compound, symmetry, case, theory, remark, calculated minimum direct band gap [eV], measured
GeLi8O6, P63cm, -, PBE, -, 3.728, -
CaC2-type C2Sr, -, uniaxial strain ε = +3% along [001], PBEsol, -, 2.227, -
delafossite CuO2Sc, R-3m, +2.25% [11-20]/[1-100] shear strain, PBEsol, -, 2.202, "unstrained CuO2Sc (3-layer polytype, R-3m): optical gap = 3.88 eV (powder, UV-vis absorption spectra)"
AsIn3P2, Cm, -, PBEsol, -, 0.183, -
ordered LiCl0.8Br0.2, Immm, -, HSE06@PBE, -, 6.860, -
Bi2SSe2, -, two-dimensional crystal, PBE, -, 1.266, -
Ga4TeSe3, P3m1, -0.5% biaxial strain in the (0001) plane, HSE06@PBE, -, 1.222, -
orthorhombic BaO3Ti, -, "(001) biaxial strain, ε_∥ = +2.4%, ε_⊥ = 0", GW (G0W0 from PBE), -, 4.315, "unstrained BaO3Ti (tetragonal, P4mm): smallest direct gap = 3.05 eV (single crystal, 298 K, from k^2 extrapolation, optical absorption edge)"
InGa2AlO6, Cm, +2% biaxial strain in the (010) plane, HSE06@PBE, -, 3.478, -
GeScSb3S7, P3m1, -1% uniaxial strain along [0001], PBEsol, -, 0.588, -
high quartz (O2Si), -, +3% (0001) biaxial strain, PBE0@PBE, -, 8.345, "unstrained O2Si (P42/mnm): optical gap = 8.75 eV (single crystal, 290 K, optical absorption threshold)"
ordered Mg0.5Zn0.5O, R-3m, +2.25% (0001) biaxial strain, r²SCAN, -, 2.590, "Mg0.5Zn0.5O (alloy, P63mc): band gap = 4.5 eV (film)"
cubic perovskite AlBiO3, -, -, PBE, -, 1.972, -
AlGa2InS6, R3, -, HSE06@PBE, -, 2.318, -
1T-SSeSn, -, -, rev-vdW-DF2, -, 0.723, -
Ga3Al5N8, P3m1, P3m1 order with 12% unlike pairs, HSE06@PBE, -, 4.013, -
ordered CdTe0.75Se0.25, P-43m, +0.5% (111) biaxial strain, HSE06, -, 1.002, -
ordered Cd0.25Zn0.75Se, Pmm2, -, HSE06@PBE, -, 1.774, "Cd0.25Zn0.75Se (alloy, F-43m): band gap = 2.46 eV (film, 15 K, photoluminescence)"
In3GaTeSe3, Cm, +2% uniaxial strain along [001], LAK, -, 0.859, -
Si2Sn, I-4m2, -1.5% (001) biaxial strain, HSE06@PBE, "doubtful: the step to a band edge, which was taken from another method's bands, may not hold here", 0.837, -
Pb2GeSiO8, C2/m, on the lattice of Sn2GeSiO8, HSE06@PBE, -, 2.707, -
MoSSe, -, sheet, HSEsol, -, 2.006, -
K3Nb2O9Ta, Amm2, -, PBEsol, -, 2.254, -
MgS2SeZn2, P3m1, -3% (0001) biaxial strain, vdW-DF-C09, -, 1.728, -
ordered Mg0.5Zn0.5Te, P3m1, +1.6% (0001) biaxial strain, HSE03, -, 1.921, -
ordered Ge1.5Si1.5N4, R3, uniaxial strain ε = +1% along [0001], HSE06@PBE, -, 4.356, -
GaP, R-3m, +0.75% (0001) biaxial strain, HSE06@PBE, -, 1.893, unstrained GaP (F-43m): smallest direct gap = 2.74 eV
Al2O6PbZr, R32, -, PBE, -, 2.870, -
Hg2Pb3S3Se2, R3m, -, PBE, doubtful: the gap is so narrow that the bands may be crossed or inverted, 0.519, -
O6PbSrZr2, Amm2, -, HSE06@PBE, -, 5.082, -
In2N5Sc2Y, Imm2, +1% (001) biaxial strain, optB88-vdW, -, 1.065, -
As2Mg2Sr, P-3m1, -, PBE, -, 1.469, -